Computed values

crystal; space group; case; method; calculated VBM–CBM gap [eV]; measured
Cu₂TlAlSe₃S; No. 1; -; HSEsol; 0.96; -
Cu6SnWSe4S4; Imm2; +1.6% biaxial strain in the (010) plane; r2SCAN+SOC; 0.46; -
ordered Sn₀.₅Ge₀.₅; No. 156; 1.5 GPa; HSE; 0.00; -
CaCu₃B₂; No. 191; -; HSE; 0.00; -
CaTiIr₂; No. 123; -; HSE; 0.00; -
LuMn₂Sb₂; No. 164; -; HSE; 0.00; -
ordered CuIn₀.₅Ga₀.₅Te₂; No. 121; +1.5% equibiaxial strain in (001), other strain components zero; HSE; 0.71; CuIn0.5Ga0.5Te2 (alloy, I-42d): band gap 1.27 eV (film, optical absorption)
CaAuZn₂Si; No. 107; -; HSE; 0.00; -
Sc₂Se; No. 139; -; LDA (VWN); 0.00; -
barium indium tantalate (Ba₂InTaO₆); No. 225; -; HSE; 5.94; -
ordered In₀.₄Ga₀.₂Al₀.₄Sb; No. 160; 0.5 GPa; HSE; 0.58; -
Ta₅Pt; No. 12; (100)-plane biaxial strain: +1.5%; N12; 0.00; -